First-principles data

Calculations on B3 MgS with r2SCAN meta-GGA yield a volume of 22.6 Å³/atom. In the lab, MgS (Fm-3m) shows a volume of 17.61 Å³/atom (diffraction).

With r2SCAN meta-GGA, we obtain for Sr4La4Al6WSiO24 [P4mm] a volume of 11.0 Å³/atom.

With r2SCAN+rVV10, we obtain for ordered HgTe0.8Se0.2 [R3m] a volume of 33.6 Å³/atom.

Calculations on CuTa3O8 [C2/c] with r2SCANh yield a volume of 11.6 Å³/atom.

Calculations on delta′-LiAl3 [Pm-3m] with r2SCAN meta-GGA yield a volume of 16.0 Å³/atom.

Calculations on half-Heusler ScPtSb [F-43m] with r2SCAN meta-GGA yield a volume of 21.4 Å³/atom.

Calculations on Y3Cu2O6 [I4/mmm] with r2SCAN meta-GGA yield a volume of 12.2 Å³/atom.

Calculations on BiAuO2 [P21/m] with r2SCAN meta-GGA yield a volume of 17.6 Å³/atom.

Calculations on Ba3SnS [Cmcm] with r2SCAN+rVV10 yield a volume of 40.4 Å³/atom.

With r2SCAN meta-GGA, we obtain for BONH2 [P21/c] a volume of 9.3 Å³/atom.

With r2SCAN+U, we obtain for ZrTiV2O6 [R3] a volume of 11.2 Å³/atom.

Calculations on Ni3Si [Pm-3m] with r2SCAN meta-GGA yield a volume of 10.4 Å³/atom.